As measured, ZrSe2 (P-3m1) has a band gap of 1.18 eV. At the TPSS level, ZrSe$_{2}$ (zirconium(IV) selenide) in Pca2$_{1}$, orthorhombic shows a calculated band gap of 0.57 eV.
According to PBEsol, Fe3Co2Ni in P-3m1 (+2.25% biaxial strain in the (0001) plane) has a volume of 11.3 Å³ per atom.
According to PET-OMat-S+D3(BJ) (machine-learned potential), ordered Hf$_{0.25}$Zr$_{0.5}$Ti$_{0.25}$O$_{2}$ in Cm, monoclinic (under uniaxial strain of +2.25% in the [100] direction) has a volume of 13.6 Å³ per atom.
According to PBEsol, TiSi in Cmmm (-2.4% biaxial strain in the (100) plane) has a lowest optical phonon at the zone centre (negative if imaginary) of 191.7 cm⁻¹.
According to r²SCAN, MgCdHg$_{3}$ZnTe$_{6}$ in P1, triclinic (uniaxially strained by +3.6% along [010], zero transverse strain) has a calculated smallest direct gap of 0.405 eV.
At the r²SCAN level, ordered AlP$_{0.25}$As$_{0.75}$ in Pmm2, orthorhombic shows a formation energy of -0.66 eV per atom.
At the MACE-MPA-0 (machine-learned potential) level, Mg$_{3}$B$_{2}$S$_{6}$ in Pnnm, orthorhombic shows a volume of 18.4 Å³ per atom.
According to PBE, WMo3Se4Te4 in Imm2 has a mean electron effective mass of 0.57 electron masses.
At the PBE level, ordered Sc$_{0.5}$Al$_{0.5}$N in C2/m, monoclinic ((010) in-plane biaxial strain of -1.6%) shows a volume of 9.9 Å³ per atom.
According to PET-OMat-S (machine-learned potential), ordered Y$_{3}$Sc$_{0.5}$In$_{0.5}$N$_{4}$ in C2/m, monoclinic has a shear modulus (Hill average) of 105.9 GPa, a Young's modulus (Hill average) of 259.3 GPa, a Poisson's ratio (Hill average) of 0.224, a longitudinal speed of sound in a polycrystal of 7.093 km/s, a transverse speed of sound in a polycrystal of 4.229 km/s and an elastic Debye temperature of 576.7 K.
At the r²SCAN+rVV10 level, BiSb$_{3}$S$_{6}$ in R3m, rhombohedral shows a mean electron effective mass of 0.21 electron masses.
Measurements on unstrained RbAu (Pm-3m) find a volume of 34.64 Å³/atom (diffraction). According to MACE-MPA-0 (machine-learned potential), RbAu in Pm-3m (-4.5% biaxial strain in the (001) plane) has a volume of 34.4 Å³ per atom.
According to PBEsol, Pt3Al in Pm-3m (+3% uniaxial strain along [110]) has a calculated band gap of 0.00 eV.
At the PBE level, SnSi2O6 in C2 (-0.8% biaxial strain in the (001) plane) shows a lattice constant a of 9.281 Å, a lattice constant b of 4.921 Å, a lattice constant c of 5.781 Å, a density of 3.408 g/cm³, a mean distance to the nearest neighbour of 1.676 Å and a shortest distance from O to its first shell of neighbours of 1.638 Å.
According to r²SCAN, W$_{3}$C (tritungsten carbide) in Pnma, orthorhombic has a lattice constant a of 5.552 Å, a lattice constant b of 7.553 Å, a lattice constant c of 4.979 Å, a density of 17.93 g/cm³, a mean distance to the nearest neighbour of 2.176 Å and a shortest distance from W to its first shell of neighbours of 2.164 Å.
According to rev-vdW-DF2, CrTe2 in Pa-3 (remark: doubtful: differences from other cells or methods may come from unequal k-meshes, smearings or other settings) has a spin polarisation near the Fermi level of -3.22 %.
According to PBE, half-Heusler TaFeSb has a volume of 17.6 Å³ per atom.
According to r²SCAN+rVV10, Sn$_{3}$PtSe$_{8}$ in P-3m1, trigonal ((0001) in-plane biaxial strain of +1.6%) has a lattice constant a of 3.862 Å, a lattice constant c of 23.57 Å, a density of 6.452 g/cm³, a mean distance to the nearest neighbour of 2.681 Å, a shortest distance from Sn to its first shell of neighbours of 2.725 Å and a longest distance from Sn to its first shell of neighbours of 2.727 Å.
At the PET-OMat-S (machine-learned potential) level, ordered HfGe$_{0.5}$Si$_{1.5}$ in C2, monoclinic shows a shear modulus (Hill average) of 86.16 GPa, a Young's modulus (Hill average) of 210.8 GPa, a Poisson's ratio (Hill average) of 0.223, a longitudinal speed of sound in a polycrystal of 5.325 km/s, a transverse speed of sound in a polycrystal of 3.179 km/s and an elastic Debye temperature of 410.0 K.
At the SevenNet-0 (machine-learned potential) level, Pb2ZnTe3 in P-3m1 shows an elastic constant C11 of 44.84 GPa, an elastic constant C12 of 49.75 GPa, an elastic constant C13 of 34.64 GPa, an elastic constant C33 of 64.54 GPa and an elastic constant C44 of 12.55 GPa.
According to PBEsol, Y$_{3}$InN$_{4}$ in I4/mmm, tetragonal has a density of 6.512 g/cm³, a mean distance to the nearest neighbour of 2.387 Å, a lattice constant a of 4.820 Å, a lattice constant c of 9.606 Å and a mean distance from the Y site to its 6 nearest neighbours of 2.403 Å.
According to PBEsol, Co3NiSi8 in Pm-3m (+2% uniaxial strain along [110]) has a calculated band gap of 0.00 eV.
At the PBEsol level, Zr2NbCN2 in Pm shows a mean distance from the Zr site to its first shell of neighbours of 2.238 Å.
According to rev-vdW-DF2, ordered Ta$_{0.5}$Nb$_{0.5}$MoS$_{4}$ in Pm, monoclinic has a density of states within about 0.4 eV of the Fermi level of 0.514 states/eV per atom.